Zr2NiAu3 (P4mm) | MACE-MPA-0 (machine-learned potential) | cell volume per atom 18 Å^3/atom
CH3F2NOS (P-1), at 0.5 GPa | rVV10 | cell volume per atom 11 Å^3/atom
Co2Sn3 (R-3c) | GGA-PBEsol | cell volume per atom 19 Å^3/atom
CaAuGa6 (P4/mmm), pressure: 5 GPa | SevenNet-l3i5 (machine-learned potential) (remark: doubtful: it relaxed to a cell whose proportions differ from the given one's by over 8%) | cell volume per atom 19 Å^3/atom
BaLiZnAl (R3m) | GGA-PBEsol | cell volume per atom 25 Å^3/atom
CdCuTiSe4 (I-4) | r²SCAN | cell volume per atom 26 Å^3/atom
LaRuPtSi2 (P4/nmm) | vdW-DF2 | cell volume per atom 20 Å^3/atom
Y2CrMoCSi2 (Cm) | GGA-PBEsol | cell volume per atom 16 Å^3/atom
MoAsP (Pca21), ε_biax = -1% in the (001) plane | r²SCAN | cell volume per atom 16 Å^3/atom
La2TaNbO8 (C2), ε_biax = +0.8% in the (100) plane | r²SCAN | cell volume per atom 14 Å^3/atom
Hg4Sn4PNAs6 (P1) | r²SCAN | cell volume per atom 26 Å^3/atom
cubic perovskite SrSiO3, ε_biax = -0.5% in the (001) plane | r²SCAN | cell volume per atom 10 Å^3/atom; vs experiment: unstrained SrSiO3 (C2/c): volume = 14.92 Å³/atom (293 K, diffraction)